Computed values

ordered Mg₀.₅Cd₀.₅Sn₀.₅Ge₀.₅O₃ (R3, rhombohedral) was studied in HSE06@PBE, where its calculated energy gap equals 3.18 eV. ordered Bi₂S₁.₅Te₁.₅ (Cm, monoclinic) was studied in HSE06@PBE, where its calculated energy gap equals 0.72 eV. Experimentally, Bi2S1.5Te1.5 (alloy, R-3m) has a band gap of 0.2 eV (ARPES at 10-80 K). Ag₃Au₂In₃ (Pmm2, orthorhombic) (-4.5% uniaxial strain along [100]) was studied in vdW-DF-cx, where its calculated energy gap equals 0.00 eV. CdPbSeTe (P3m1, trigonal) was studied in r2SCAN, where its calculated energy gap equals 0.93 eV. Within HSE06@PBE, ordered W₀.₅Mo₀.₅Se₀.₅Te₁.₅ (P3m1, trigonal) (-2.25% biaxial strain in the (0001) plane, other dimensions held) is found to have a calculated energy gap of 1.04 eV. B₄MnV (Pmmm, orthorhombic) (+2.4% biaxial strain in the (100) plane) was studied in PBE, where its calculated energy gap equals 0.00 eV. ordered In₀.₅Ga₀.₂₅Al₀.₂₅P (Cm, monoclinic) was studied in HSE06, where its calculated energy gap equals 2.10 eV. Experimentally, In0.5Ga0.25Al0.25P (alloy, F-43m) has a band gap of 2.25 eV (disordered alloy, at direct-indirect crossover composition). ordered W₀.₂₅Mo₀.₇₅S₁.₅Te₀.₅ (Imm2, orthorhombic) (+1.5% biaxial strain in the (010) plane) was studied in r²SCAN+rVV10, where its calculated energy gap equals 0.38 eV. Within PBE, Fe₂Ge₂MnNi (P3m1, trigonal) is found to have a calculated energy gap of 0.00 eV. alpha-gallium(III) oxide (R3̄c, rhombohedral) (+2% biaxial strain in the (0001) plane) was studied in HSE06@PBE, where its calculated energy gap equals 3.99 eV. When unstrained Ga2O3 (α, corundum, R-3c) is measured, the band gap is 5.1 eV. Within GW (G0W0@PBE), wurtzite gallium(III) arsenide is found to have a calculated energy gap of 1.18 eV. Experimentally, GaAs (phase not stated) has a band gap of 1.42 eV (298 K, direct, intrinsic). Within LDA, Li₅P₃Ti (C2/c, monoclinic) is found to have a calculated energy gap of 0.58 eV.